r²SCAN gives trigonal Mg6Ag2Pd (space group P-3m1, No. 164) a mean atomic volume of 18.7 Å3/atom.
SCAN+rVV10 gives KRb2BiF6 (space group R3) a mean atomic volume of 20.8 Å3/atom. As measured, KRb2BiF6 (Fm-3m) has a volume of 20.56 Å³/atom (diffraction).
r2SCAN-L gives orthorhombic ScAlGe (space group Cmcm, No. 63) a mean atomic volume of 17.8 Å3/atom.
HSE03 gives BeSnPAs (space group I212121) a mean atomic volume of 20.9 Å3/atom.
r²SCAN gives orthorhombic magnesium sulfate (space group Pmn2_1, No. 31) a mean atomic volume of 10.7 Å3/atom. Experiment gives MgSO4 (Pnma) a volume of 11.39 Å³/atom (300 K, diffraction).
PBEsol+D4 gives trigonal Hg3Ga3TeSe2I3 (space group P31m, No. 157) a mean atomic volume of 29.1 Å3/atom.
HSE gives trigonal Cd5HgTe6 (space group P31m, No. 157) a mean atomic volume of 35.4 Å3/atom.
MACE-MPA-0 (machine-learned potential) predicts that rhombohedral CsKIn2Cl6 (space group R3, No. 146) has a mean atomic volume of 33.9 Å3/atom.
WC predicts that tetragonal GaAl2As3 (space group I-4m2, No. 119) (at 3 GPa) has a mean atomic volume of 22.3 Å3/atom.
r²SCAN gives orthorhombic Ba3SrHf4O12 (space group Amm2, No. 38) (+1.2% biaxial strain in the (001) plane) a mean atomic volume of 14.6 Å3/atom.
r²SCAN gives orthorhombic zirconium germanate (space group Cmmm, No. 65) (+0.8% biaxial strain in the (010) plane) a mean atomic volume of 11.3 Å3/atom. Experiment gives unstrained ZrGeO4 (I41/a) a volume of 10.41 Å³/atom (diffraction).
rVV10 gives triclinic CdAlCl4 (space group P-1, No. 2) a mean atomic volume of 27.0 Å3/atom.
r2SCAN+rVV10+SOC predicts that orthorhombic AuAlS2 (space group Pccm, No. 49) has a mean atomic volume of 22.0 Å3/atom.
GGA-PBEsol gives tetragonal B2CSe (space group I-42d, No. 122) a mean atomic volume of 9.7 Å3/atom.
r2SCAN+rVV10 predicts that rhombohedral MgCd5ZnTe7 (space group R3m, No. 160) has a mean atomic volume of 33.5 Å3/atom.
AM05 predicts that orthorhombic Na2AlI3 (space group Immm, No. 71) has a mean atomic volume of 34.7 Å3/atom.